Calculated properties

Sn5Se6 (R-3m) | rev-vdW-DF2 | heat of formation: -0.43 eV atom⁻¹
La<sub>2</sub>Pt<sub>8</sub>NiPd (P6<sub>3</sub>/mmc, no. 194) | HSE06 hybrid DFT (remark: doubtful: it includes the strain energy of another functional's geometry) | configurational energy (P-6m2 ordering taken as zero): -0.062 meV atom⁻¹
La<sub>4</sub>CoPdN<sub>4</sub> (Cmmm, no. 65) | DFT (PBEsol) | electronic density of states near the Fermi level (within about 0.2 eV): 0.422 states/eV per atom | spin polarisation in the vicinity of the Fermi level: -61.72 % | maximum local spin moment: 1.268 μB
C4H4N8 (P21/c), at 0.5 GPa | optB88-vdW | calculated lowest direct bandgap: 2.429 eV
CaRuSi<sub>3</sub> (Cmmm, no. 65) | PET-OMat-S (machine-learned potential) (remark: without LO-TO splitting) | highest-frequency Γ mode without LO–TO splitting: 464 cm^-1
ZnGeP<sub>2</sub> (Fdd2, no. 43) | EV93 | E<sub>onset</sub> (α = 10 μm⁻¹): 2.308 eV | reflectivity R(λ = 589 nm): 36.81 % | refractive index at 589 nm: 4.080 | optical constant k at λ = 589 nm: 0.138 | refractive index at 193 nm: 1.598 | optical constant k at λ = 193 nm: 2.672; vs experiment: ZnGeP2 (chalcopyrite, I-42d): refractive index = 3.09
Ti2CoRuGe2 (Pmc21) | DFT (PBEsol) | Debye temperature (elastic): 396.3 K
Ba<sub>2</sub>Cu<sub>2</sub>AsSbF<sub>2</sub> (P4mm, no. 99), biaxially strained by +2.4% in the (001) plane | DFT (PBEsol) | electronic density of states near the Fermi level (within about 0.2 eV): 0.339 states/eV per atom | average in-plane stress (σ<sub>xx</sub> + σ<sub>yy</sub>)/2 (tensile > 0): 1.738 GPa
In<sub>2</sub>AlP<sub>3</sub> (C2/m, no. 12), biaxially strained by +0.75% in the (001) plane | DFT-LDA | calculated electronic band gap: 0.00 eV
In<sub>2</sub>SnS (I-42d, no. 122), biaxially strained by +4.5% in the (001) plane | MACE-MPA-0+D3(BJ) (machine-learned potential) | strain energy: 18.63 meV atom⁻¹ | average in-plane stress (σ<sub>xx</sub> + σ<sub>yy</sub>)/2 (tensile > 0): 2.102 GPa
Nb10Pb7 (P-31m), -2.4% biaxial strain in the (0001) plane, other dimensions held | r2SCAN-L | electronic density of states near the Fermi level (within about 0.4 eV): 0.642 states/eV per atom
Na2SrSe2 (P-3m1) | DFT (PBEsol) (remark: without LO-TO splitting) | highest-frequency Γ mode without LO–TO splitting: 191 cm^-1
CdHfF<sub>6</sub> (R-3, no. 148) | r2SCAN meta-GGA (remark: doubtful: it includes the strain energy of another functional's geometry) | heat of formation: -3.44 eV atom⁻¹
Cs<sub>2</sub>TlRhCl<sub>6</sub> (Fm-3m, no. 225) | rSCAN | atomic volume: 30.2 Å³ per atom
Ti2FeAuCo2Al2 (P-4m2), +1.5% biaxial strain in the (001) plane | AM05 | magnetization M: 0.00 μ_B/atom
Li<sub>2</sub>YLuS<sub>4</sub> (I-4m2, no. 119) | DFT (PBEsol) | atomic volume: 19.3 Å³ per atom
Mn<sub>2</sub>AlPt (P4/mmm, no. 123) | OFR2 (remark: not the ground state) | calculated electronic band gap: 0.00 eV
infinite-layer PrNiO<sub>2</sub> | PBEsol+U+SOC | electronic density of states near the Fermi level (within about 0.2 eV): 0.311 states/eV per atom | maximum local spin moment: 1.882 μB
Ta<sub>4</sub>Al<sub>2</sub>CN (P-3m1, no. 164) | DFT (PBEsol) | electronic density of states near the Fermi level (within about 0.4 eV): 0.315 states/eV per atom
In<sub>6</sub>AsS<sub>4</sub> (Cmcm, no. 63) | DFT (PBEsol) | electronic density of states near the Fermi level (within about 0.4 eV): 0.238 states/eV per atom
MgAc2O4 (I4/mmm) | DFT (PBEsol) | atomic volume: 14.4 Å³ per atom
ordered In<sub>0.75</sub>Ga<sub>0.25</sub>P (Amm2, no. 38), biaxially strained by +2.25% in the (001) plane | HSE06@PBE | calculated electronic band gap: 1.05 eV; vs experiment: In0.75Ga0.25P (P63mc): band gap = 1.6 eV (nanostructure, 10 K, photoluminescence assigned to band-to-band emission)
TiMo<sub>15</sub> (Pm-3m, no. 221) | PET-OMAD-S (machine-learned potential) | heat of formation: -0.05 eV atom⁻¹
Co<sub>4</sub>CdIn<sub>3</sub> (P4/mmm, no. 123), at the lattice parameters of Co<sub>4</sub>ZnIn<sub>3</sub> | r2SCAN meta-GGA | B<sub>0</sub>: 192 GPa
Co2Ga2Ge (P-3m1), -2% biaxial strain in the (0001) plane | PBEsol+DMFT | long-time d-shell moment in the paramagnet (maximum over sites): 0.127 μB | largest instantaneous d-shell magnetic moment: 1.349 μB | quasi-particle mass in units of the bare band mass: 1.315
C2H6Zn (P21/c), at 8 GPa | rVV10 | reciprocal of the direction-averaged inverse hole effective mass: 1.389 m0
SrLaAg2Si2 (Pmma) | SevenNet-l3i5 (machine-learned potential) (remark: doubtful: it relaxed to a cell whose proportions differ from the given one's by over 8%; without LO-TO splitting) | highest-frequency Γ mode without LO–TO splitting: 274 cm^-1
In<sub>3</sub>B<sub>2</sub>Sb<sub>5</sub> (C2/m, no. 12) | DFT (PBEsol) | heat of formation: 0.39 eV atom⁻¹
Ti<sub>4</sub>PtAl<sub>5</sub> (P4/mmm, no. 123) | HSE06 hybrid DFT (remark: doubtful: it includes the strain energy of another functional's geometry) | heat of formation: -0.60 eV atom⁻¹
InCuAl<sub>2</sub>O<sub>4</sub> (P-6m2, no. 187), uniaxial strain ε = -0.75% along [11-20] | DFT (PBEsol) | strain energy: 0.603 meV atom⁻¹ | stress along the uniaxial loading direction (positive for tension): -2.105 GPa
CoPt (P-3m1, no. 164) | EAM (force field) | B<sub>0</sub>: 230 GPa
TiAl<sub>3</sub>Cu<sub>12</sub> (Fmm2, no. 42), uniaxial strain ε = -0.5% along [100] | r2SCAN meta-GGA | longest Cu–neighbour distance in the first coordination sphere: 2.658 Å | mean lateral strain ε<sub>lat</sub>: 0.123 %